DFT results

When the cobalt zirconium tantalum silicide Co4ZrTaSi4 (space group Cmmm) (ε_biax = +0.8% in the (001) plane) is calculated with DFT (PBEsol) (remark: without LO-TO splitting), the ω_max(Γ) is 537 cm⁻¹.
When Lu2Ge2O7 (space group C2/m) is calculated with DFT (PBEsol), the G_H is 51.67 GPa, the Hill-averaged Young's modulus is 137.7 GPa, the VRH Poisson's ratio is 0.333, the v_L (polycrystal) is 5.513 km s⁻¹, the v_t (polycrystal) is 2.762 km s⁻¹ and the Debye temperature from elastic constants is 387.1 K.
We ran DFT (PBEsol) on IrSbP (space group P2_1/c) (remark: doubtful) and found that its static k value is 27.3.
When KScPo2 (space group P6_3/mmc) is calculated with DFT (PBEsol), the formation energy is -0.98 eV atom⁻¹.
We ran vdW-DF3-opt1 on ordered Zn0.5Hg0.5S0.25Se0.25Te0.5 (space group Fmm2) and found that its ΔH_mix relative to Hg4SSeTe2 (I-42m) and Zn4SSeTe2 (I-42m) is 12.83 meV/atom.
We ran EV93 on Ca3Mg3In2 (space group P-62m) (remark: doubtful) and found that its density of states within about 0.2 eV of the Fermi energy is 0.589 states/eV per atom.
When the Zr-Ag-Au-In compound Zr8AgAuIn2 (space group C2/m) (biaxially strained by +3% in the (001) plane, cell otherwise fixed) is calculated with PET-MAD-S 1.6 (machine-learned potential) (remark: without LO-TO splitting), the ω_max(Γ) is 183 cm⁻¹.
We ran HSE06+D3 on the gold aluminum sulfide AuAlS2 (space group Pccm) and found that its calculated bandgap is 2.35 eV.
When the Pt-Au compound Pt5Au (space group P4/mmm) (under an applied pressure of 15 GPa) is calculated with PET-OMAD-S (machine-learned potential), the V/N is 14.5 A^3/atom.
We ran SevenNet-0 (machine-learned potential) on fluorite-type PtGa2 and found that its lowest q = 0 optical phonon frequency ν_opt (minus sign if imaginary) is 130.9 cm⁻¹.
When the lithium boride LiB (space group P6_3/mmc) is calculated with SOGGA (remark: without LO-TO splitting), the ω_max(Γ) is 1413 cm⁻¹.
When chalcopyrite NaPN2 (space group I-42d) is calculated with HSE06+BSE, the binding energy E_bind of the lowest momentum-direct exciton is 0.691 eV, the E_X (lowest bright state) is 5.611 eV and the n(589 nm) with excitonic effects is 2.006.
We ran r²SCAN+rVV10 on Rb3BAs2 (space group C2/c) (under an applied pressure of 3 GPa) and found that its calculated direct band gap is 2.011 eV.
When cuprite Cu2O (uniaxially strained by +1.5% along [111]) is calculated with N12, the E(ε) − E(0) is 0.043 meV/atom and the σ (uniaxial, tension positive) is 0.154 GPa.
We ran rMGGAC on CuAgZnIn (space group F-43m) and found that its density of states within about 0.2 eV of the Fermi energy is 0.175 states/eV per atom.
We ran DFT (PBEsol) on LuCdPO (space group R-3m) and found that its V/N is 17.2 A^3/atom.
We ran HSE06 hybrid DFT on Cs2LiAgThO4 (space group Cm) and found that its calculated direct band gap is 4.131 eV.
When CoSnCl5F (space group P1) (under an applied pressure of 1 GPa) is calculated with PBEsol+U, the maximum local spin moment is 2.700 μB.
We ran r2SCAN meta-GGA on the lithium tantalum ruthenium silicide LiTaRuSi (space group F-43m) and found that its average κ_L at 300 K is 27.84 W/m·K and its average κ_L at 300 K (isotopically pure) is 28.68 W/m·K.
We ran PET-MAD-S 1.6 (machine-learned potential) on the W-Mo compound WMo8 (space group I4/mmm) and found that its lowest q = 0 optical phonon frequency ν_opt (minus sign if imaginary) is 101.0 cm⁻¹.
We ran r2SCAN meta-GGA on the copper gallium germanide Cu6GaGe (space group P-6m2) and found that its theoretical density is 8.864 g/cm³, its average nearest-neighbor distance ⟨d_NN⟩ is 2.567 Å, its a-axis length is 5.210 Å, its unit cell dimension c is 4.173 Å and its mean Ga-site bond distance (CN = 12) is 2.592 Å.
We ran r2SCAN meta-GGA on the Sr-Mg-Zn-Al compound SrMgZnAl (space group F-43m) (under an applied pressure of 1.5 GPa) and found that its V/N is 22.7 A^3/atom.
We ran PET-OMAD-S (machine-learned potential) on Si2N2O (space group Cmc21) and found that its V/N is 12.0 A^3/atom. Experimentally, Si2N2O (Cmc21) has a volume of 11.81 Å³/atom (diffraction).
We ran vdW-DF-C09 on ordered Mg0.5Zn0.5Y2ScN (space group I4/mmm) and found that its V/N is 20.2 A^3/atom.